D03 Fe3Ge: theory against experiment

Net moment: calculated: N12 1.252 μB/atom; r2SCAN+SOC 1.791 μB/atom; MS2 1.49 μB/atom; DFT-r2SCAN 1.795 μB/atom; DFT-HSE06 2.066 μB/atom; RPBE 1.498 μB/atom; WC 1.314 μB/atom; PW91 1.29 μB/atom; LDA+SOC 1.223 μB/atom; DFT (LDA) 1.23 μB/atom; r2SCAN+rVV10 1.776 μB/atom; DFT-PBEsol 1.28 μB/atom; DFT-PBE 1.358 μB/atom; optB88-vdW 1.286 μB/atom | lab: 1.323 μB (saturation moment per atom, saturation magnetisation)